First-principles data

Within PBE0, bertrandite Be4Si2O7(OH)2 is found to have a calculated smallest valence-to-conduction band separation at the same k-point of 8.65 eV.

Within PBE0, wurtzite ZnO in P63mc is found to have a Debye temperature θD of 422 K. Experiment gives it a Debye temperature of 415 K.

CrF2 in P21/c, no. 14 was studied in AM05, where its net magnetic moment μ equals 1.33 μB/atom.

sursassite Mn2Al3Si3O11(OH)3 was studied in HSEsol, where its length of lattice vector a equals 8.585 Å, its lattice constant b equals 5.712 Å, its c-axis lattice parameter equals 9.597 Å and its unit-cell angle β equals 109.19 °.

Within vdW-DF-cx, chalcopyrite CuGaS2 is found to have a calculated smallest valence-to-conduction band separation at the same k-point of 0.80 eV. In experiments on it, the band gap is 2.43 eV.

zinc-blende BP in F-43m was studied in B3LYP, where its ε(0) equals 8.2. In experiments on BP (F-43m), the static permittivity is 11 (zincblende, 300 K).

Within r2SCAN0, α-MoO3 in Pnma, no. 62 is found to have a calculated bandgap energy of 4.57 eV. Experiment gives it a band gap of 2.9 eV (direct).

Within vdW-DF2, CaCu5-type LaNi5 in P6/mmm, no. 191 is found to have a volume per atom of 15.7 Å3/atom. When it is measured, the volume is 14.42 Å³/atom (diffraction).

CsGdHgSe3 in Cmcm was studied in optB86b-vdW, where its spin moment of gadolinium equals 6.88 μ_B.

ScSI in Pmmn was studied in optB86b-vdW, where its calculated bandgap energy equals 1.57 eV.

K2ReH9 in P-62m, no. 189 (r²SCAN-relaxed geometry) was studied in G0W0@PBE, where its calculated smallest valence-to-conduction band separation at the same k-point equals 7.80 eV.

rock-salt PbTe in Fm-3m, no. 225 was studied in rev-vdW-DF2, where its volume per atom equals 34.6 Å3/atom. In the lab, PbTe (Fm-3m) shows a volume of 33.60 Å³/atom (diffraction).

Be4B in P4/nmm, no. 129 was studied in optB86b-vdW, where its E_form equals -0.03 eV atom⁻¹. As measured, it has a formation enthalpy of -18.8 kcal/mol (298 K).

montebrasite (LiAl(PO4)(OH)) was studied in PBE0, where its ε(0) equals 7.0.

CeB6 in Pm-3m, no. 221 was studied in B3LYP, where its spin moment of cerium equals 1.00 μ_B. Experimentally, it has an ordered moment of 0.7 μB (CaB6 type, for Ce, 1.3 K).

Na2Ti6O13 in C2/m, no. 12 was studied in SCAN, where its calculated smallest valence-to-conduction band separation at the same k-point equals 3.48 eV. Experiment gives it a band gap of 3.5 eV (powder).

Within B3LYP, monoclinic KLuW2O8 is found to have an E_form of -2.75 eV atom⁻¹.

Heusler Ni2HfGa was studied in vdW-DF3-opt2, where its length of lattice vector a equals 6.038 Å. Experimentally, it has a = 6.045 Å (diffraction).

Within r2SCAN meta-GGA, double perovskite Ca3WO6 is found to have an E_form of -3.06 eV atom⁻¹. As measured, it has a formation enthalpy of -2930 kJ/mol, or -3.04 eV/atom (298 K, thermochemical tables).

TiN was studied in BEEF-vdW, where its E_form equals -1.64 eV atom⁻¹. In experiments on it, the formation enthalpy is -338 kJ/mol (cubic, 298 K).

Within AM05, SrBi2O6 in P-31m, no. 162 is found to have a calculated bandgap energy of 1.35 eV. When SrBi2O6 (P-31m) is measured, the optical gap is 2.0 eV (diffuse reflectance).

1T-VSe2 in P-3m1, no. 164 was studied in GGA-PBEsol, where its bulk modulus K equals 37 GPa. Experimentally, it has a bulk modulus of 46.5 GPa (1T trigonal, 300 K, high-pressure powder x-ray diffraction).

ordered In0.5Al0.5P in I-42d, no. 122 (r²SCAN-relaxed geometry) was studied in HSE06 hybrid DFT, where its calculated bandgap energy equals 2.36 eV. Experiment gives In0.5Al0.5P (zincblende random alloy, F-43m) a smallest direct gap of 2.6 eV (film, low-temperature optical absorption).

KBaB5O9 in P21/c, no. 14 was studied in r2SCAN meta-GGA, where its length of lattice vector a equals 6.690 Å, its lattice constant b equals 14.509 Å, its c-axis lattice parameter equals 8.482 Å and its unit-cell angle β equals 104.49 °.